DFT results

In experiments on MgS (Fm-3m), the highest zone-centre phonon is 240 cm⁻¹ (infrared spectroscopy). According to vdW-DF2, rocksalt MgS (remark: without LO-TO splitting) has a top optical phonon of 186 cm-1. When TlI (Pm-3m) is measured, the zone-centre TO phonon is 53 cm⁻¹ (CsCl type, infrared absorption). According to hybrid DFT (HSE06), CsCl-type TlI (space group Pm-3m, No. 221) (remark: too near zero to be told from an imaginary frequency; without LO-TO splitting) has a top optical phonon of 17 cm-1. Experimentally, ZnF2 (P42/mnm) has a highest zone-centre phonon of 522 cm⁻¹ (rutile, single crystal, B2g mode). According to DFT (LDA), rutile-type ZnF2 (remark: without LO-TO splitting) has a top optical phonon of 534 cm-1. In experiments on RuO2 (P42/mnm), the highest zone-centre phonon is 716 cm⁻¹ (rutile, single crystal, B2g, highest of Raman-active modes only, Raman scattering). At the B3LYP level, ruthenium oxide (RuO2) (space group P4_2/mnm, No. 136) (remark: without LO-TO splitting) shows a top optical phonon of 756 cm-1. In experiments on TlCl (Pm-3m), the zone-centre TO phonon is 64 cm⁻¹ (far-infrared spectroscopy). According to SCAN, B2 TlCl (remark: without LO-TO splitting) has a top optical phonon of 48 cm-1. As measured, EuTe (Fm-3m) has a highest zone-centre phonon of 110 cm⁻¹ (at 5 K, by far-infrared transmission, on a film). According to rev-vdW-DF2, rocksalt EuTe (remark: without LO-TO splitting) has a top optical phonon of 119 cm-1. When ZnSe (F-43m) is measured, the highest zone-centre phonon is 207 cm⁻¹ (zincblende, Raman scattering). According to HSE06+D3, zinc selenide (ZnSe) (remark: without LO-TO splitting) has a top optical phonon of 218 cm-1. In experiments on Ta4AlC3 (P63/mmc), the highest zone-centre phonon is 685 cm⁻¹ (α, highest Raman-active mode, E1g, Raman spectroscopy). According to DFT-PBE, tantalum aluminum carbide (Ta4AlC3) (space group P6_3/mmc, No. 194) (remark: without LO-TO splitting) has a top optical phonon of 704 cm-1. Experimentally, SrFe12O19 (hexagonal M-type hexaferrite, P63/mmc) has a highest zone-centre phonon of 734 cm⁻¹ (film, 300 K, Raman). At the r2SCAN+rVV10 level, magnetoplumbite-type SrFe12O19 (remark: without LO-TO splitting) shows a top optical phonon of 708 cm-1. As measured, MgAl2O4 (Fd-3m) has a highest zone-centre phonon of 768 cm⁻¹ (cubic spinel, single crystal, confocal Raman). At the hybrid DFT (HSE06) level, normal spinel MgAl2O4 (remark: without LO-TO splitting) shows a top optical phonon of 774 cm-1. In experiments on PbS (Fm-3m), the highest zone-centre phonon is 65 cm⁻¹ (at 300 K). According to r2SCAN+rVV10, galena (PbS) (space group Fm-3m) (remark: without LO-TO splitting) has a top optical phonon of 61 cm-1. Experiment gives TmPO4 (I41/amd) a highest zone-centre phonon of 1065 cm⁻¹ (single crystal, 295 K, polarised Raman scattering). According to RPBE, TmPO4 (space group I41/amd) (remark: without LO-TO splitting) has a top optical phonon of 999 cm-1. As measured, InP (F-43m) has a highest zone-centre phonon of 308.2 cm⁻¹ (zincblende, 4.2 K, quoted from earlier work). At the revPBE+D3 level, indium phosphide (InP) (remark: without LO-TO splitting) shows a top optical phonon of 302 cm-1. When ZrSnS3 (Pnma) is measured, the highest zone-centre phonon is 331.5 cm⁻¹ (single crystal, 5 K, Raman). According to hybrid DFT (HSE06), zirconium tin sulfide (ZrSnS3) (space group Pnma, No. 62) (remark: without LO-TO splitting) has a top optical phonon of 340 cm-1. In experiments on GaTe (C2/m), the highest zone-centre phonon is 280 cm⁻¹ (monoclinic layered, 300 K, Raman spectroscopy). At the PET-OMAD, harmonic, on a structure that the potential relaxed and DFT didn't level, monoclinic GaTe (remark: without LO-TO splitting) shows a top optical phonon of 274 cm-1. Measurements on AlN (F-43m) find a highest zone-centre phonon of 646 cm⁻¹ (film, infrared spectroscopic ellipsometry). At the vdW-DF2 level, AlN (space group F-43m) (remark: without LO-TO splitting) shows a top optical phonon of 621 cm-1.